Simulation summary

With OFR2, we obtain for pyrite-type PdSe2 (+2.25% biaxial strain in the (001) plane) a volume of 20.0 Å³ per atom. In experiments on unstrained PdSe2 (Pbca), the volume is 21.20 Å³/atom (diffraction). Calculations on Ag8CuNi (No. 65) with EAM (force field) yield a bulk modulus of 111 GPa.